DFT results

orthorhombic AuHfSe$_3$Tl (Cmcm, no. 63)
functional: HSE06
calculated direct band gap: 1.00 eV

monoclinic CoCl$_2$ (cobaltous chloride) (Cm, no. 8)
functional: r2SCAN+rVV10
calculated direct band gap: 1.48 eV
experiment: CoCl2 (R-3m): optical gap 3.35 eV (single crystal, charge-transfer absorption edge)

Mg2WTe2Cl4 (R3m)
functional: r2SCAN
calculated direct band gap: 1.01 eV

triclinic Br$_2$Hg$_9$O$_6$ (P-1, no. 2)
functional: HSE06
calculated direct band gap: 2.33 eV

trigonal C$_2$CdN$_2$Ni (P31m, no. 157)
functional: r2SCAN
calculated direct band gap: 0.45 eV

trigonal AlBe$_2$ScTe$_5$ (P3m1, no. 156)
functional: HSE06
calculated direct band gap: 1.34 eV

CaTiN2 (P4/nmm)
functional: r2SCAN
calculated direct band gap: 1.18 eV

orthorhombic RbBO$_2$ (rubidium metaborate) (Cmc2$_1$, no. 36)
functional: HSE06
calculated direct band gap: 5.78 eV

rhombohedral Ba$_8$Cs$_2$Te$_9$ (R-3m, no. 166)
functional: r2SCAN+rVV10
calculated direct band gap: 2.17 eV

orthorhombic Au$_2$KNaO$_4$ (Pmmm, no. 47)
functional: HSE06
calculated direct band gap: 3.39 eV

triclinic F$_6$FeNb (P-1, no. 2)
functional: r2SCAN+U
calculated direct band gap: 0.81 eV

tetragonal Rb$_2$S (dirubidium sulfide) (P4$_2$/mnm, no. 136)
functional: r2SCAN+rVV10
calculated direct band gap: 1.46 eV